DFT results

crystal	symmetry	case	method	remark	result	experimental value
orthorhombic Al4Cu2Ru	Cmmm, #65	-	BEEF-vdW	-	density of states within about 0.2 eV of the Fermi level 0.301 states/eV per atom; shear modulus (Hill average) 74.00 GPa; Young's modulus (Hill average) 185.7 GPa; Poisson's ratio (Hill average) 0.255; longitudinal speed of sound in a polycrystal 6.450 km/s; transverse speed of sound in a polycrystal 3.700 km/s	-
hexagonal FePdS2	P-6m2, #187	on the lattice of VPdS2	r2SCAN+rVV10	-	density of states within about 0.2 eV of the Fermi level 0.573 states/eV per atom; mean Fermi velocity 3.827 10⁵ m/s; spin polarisation near the Fermi level 26.01 %; largest spin moment on one atom 2.567 μB	-
SiSe3	P21/m	-	DFT-LDA	-	density of states within about 0.2 eV of the Fermi level 0.241 states/eV per atom	-
monoclinic HfN4Ru3	C2/m, #12	-	vdW-DF-cx	-	density of states within about 0.2 eV of the Fermi level 0.641 states/eV per atom	-
rhombohedral NOV6	R-3, #148	on the lattice of Ti6NO	DFT (PBEsol)	-	density of states within about 0.2 eV of the Fermi level 1.262 states/eV per atom	-
hexagonal AsC2SeZr4	P-6m2, #187	on the lattice of Ti4C2AsSe	r2SCAN+rVV10	-	density of states within about 0.2 eV of the Fermi level 0.320 states/eV per atom	-
orthorhombic Au2GaPb2	Cmc21, #36	-2.25% uniaxial strain along [100], other dimensions held	r2SCAN meta-GGA	-	density of states within about 0.2 eV of the Fermi level 0.278 states/eV per atom; energy relative to the unstrained cell 3.846 meV/atom; uniaxial stress, positive in tension -2.216 GPa	-
In2GaP2As	Immm	-	r2SCAN meta-GGA	-	density of states within about 0.2 eV of the Fermi level 0.509 states/eV per atom	-
tetragonal La2MgZn3	P4/mmm, #123	+3% shear strain between [110] and [001]	r2SCAN meta-GGA	-	density of states within about 0.2 eV of the Fermi level 0.764 states/eV per atom; energy relative to the unstrained cell 1.928 meV/atom; shear stress 0.882 GPa	-
tetragonal Ge2Mn2Tm	I4/mmm, #139	-	r2SCAN meta-GGA	-	density of states within about 0.2 eV of the Fermi level 0.814 states/eV per atom; spin polarisation near the Fermi level -63.67 %; largest spin moment on one atom 3.832 μB	ordered moment 6.63 μB (polycrystal, for Tm, 2 K, neutron powder diffraction)
monoclinic Ge2SnTe4	C2/m, #12	-0.8% biaxial strain in the (001) plane	DFT (PBEsol)	-	density of states within about 0.2 eV of the Fermi level 0.368 states/eV per atom; energy relative to the unstrained cell 0.868 meV/atom; mean in-plane stress, positive in tension -0.556 GPa	-
TlRhCrO6	P312	-	r2SCAN meta-GGA	doubtful	density of states within about 0.2 eV of the Fermi level 0.419 states/eV per atom; largest spin moment on one atom 1.982 μB	-
cubic CoCuIrTi	F-43m, #216	-	vdW-DF-cx	-	density of states within about 0.2 eV of the Fermi level 1.169 states/eV per atom; mean Fermi velocity 2.101 10⁵ m/s; largest spin moment on one atom 0.481 μB	-
CsMg2Pb2As3	Pmmm	on the lattice of CsMg2Cd2As3	r2SCAN meta-GGA	-	density of states within about 0.2 eV of the Fermi level 0.142 states/eV per atom	-
orthorhombic CoCuRhTi	Pmmm, #47	-	MS2	-	density of states within about 0.2 eV of the Fermi level 0.358 states/eV per atom; mean Fermi velocity 4.142 10⁵ m/s; spin polarisation near the Fermi level -64.01 %; largest spin moment on one atom 1.156 μB	-
trigonal CrN3TiV	P3m1, #156	-	DFT (PBEsol)	not the ground state	density of states within about 0.2 eV of the Fermi level 0.571 states/eV per atom; spin polarisation near the Fermi level 4.99 %; shear modulus (Hill average) 178.3 GPa; Young's modulus (Hill average) 445.6 GPa; elastic constant C11 546.1 GPa; elastic constant C12 179.3 GPa	-